Simulation summary

Measurements on CaMnSi2O6 (C2/c) find a volume of 11.65 Å³/atom (diffraction). When johannsenite (CaMnSi<sub>2</sub>O<sub>6</sub>) is calculated with r²SCAN+U, the average volume per atom is 11.6 Å3/atom.